DFT results

* ordered SnS1.5Se0.5, nanosheet: HSEsol (remark: doubtful) conduction band minimum below the vacuum level 5.02 eV
* HfTaGeO6 (Imm2, orthorhombic): PET-OMat-S (machine-learned potential) volume per atom 10.5 A^3/atom
* AgNO3 (R-3c, rhombohedral): MACE-MPA-0 (machine-learned potential) (remark: doubtful: it relaxed to a cell whose proportions differ from the given one's by over 8%) modulus of rigidity (Hill average) 6.06 GPa, Hill Young's modulus EH 17.07 GPa, elastic tensor component C11 47.03 GPa, elastic tensor component C12 31.70 GPa, elastic tensor component C13 25.06 GPa, elastic tensor component C33 30.89 GPa
* TiO2-II (Pbcn, orthorhombic): DFT-PBEsol electron band mass 1.94 m_0 [measured: TiO2 (anatase, I41/amd): electron mass = 1 m_e (single crystal)]
* ZrTaC2 (P4/mmm, tetragonal): DFT (LDA) near-Fermi-level density of states (DOS, window half-width ≈ 0.2 eV) 0.290 states/eV per atom, Fermi-surface average of vF 7.391 10⁵ m/s
* RuCoNiSi6 (P3m1, trigonal): DFT-PBE near-Fermi-level density of states (DOS, window half-width ≈ 0.2 eV) 0.368 states/eV per atom
* InGaZnO4 (R3m, rhombohedral): DFT-PBEsol (remark: without LO-TO splitting) highest Γ-point phonon frequency 625 cm-1
* ordered WSe0.25Te1.75 (P3m1, trigonal), -2% uniaxial strain parallel to [1-100]: rev-vdW-DF2 volume per atom 24.5 A^3/atom
* SnO2 (P3121, trigonal): CHGNet 0.3.0+D3(BJ) (machine-learned potential) volume per atom 13.5 A^3/atom [measured: SnO2 (P42/mnm): volume = 11.92 Å³/atom (diffraction)]
* ordered Sn0.5Ge0.5 (P63mc, hexagonal): DFT (LDA) volume per atom 28.3 A^3/atom
* TaNbCN (Pm), +2% biaxial strain in the (001) plane, other dimensions held: SevenNet-l3i5 (machine-learned potential) ΔE vs. the undeformed cell 19.95 meV per atom, average in-plane stress (tensile positive) 13.46 GPa
* GaAlPAs (R3m, rhombohedral), biaxially strained by -1% in the (11-20) plane: GFN1-xTB (tight binding) ΔE vs. the undeformed cell 1.820 meV per atom, average in-plane stress (tensile positive) -1.334 GPa
* ordered Sn0.625Ge0.375 (Cm, monoclinic): PET-OMat-S (machine-learned potential) volume per atom 31.7 A^3/atom
* HfZrO4 (Pmmn): DFT-PBEsol static dielectric constant ε0 59.8 [measured: Hf0.5Zr0.5O2 (alloy, Pca21): static permittivity = 33.66 (at 100 kHz, 12 nm ALD ferroelectric film between TiN electrodes, annealed at 500 °C, from butterfly-shaped voltage sweep, capacitance-voltage)]
* Sr2ZrTiO6 (I4/m, tetragonal), biaxially strained by +1.5% in the (110) plane: rigid-ion Morse (force field) volume per atom 13.3 A^3/atom
* 4H-SiC (P63mc, hexagonal), biaxially strained by +1% in the (10-10) plane: DFT-PBEsol ΔE vs. the undeformed cell 3.436 meV per atom, average in-plane stress (tensile positive) 5.311 GPa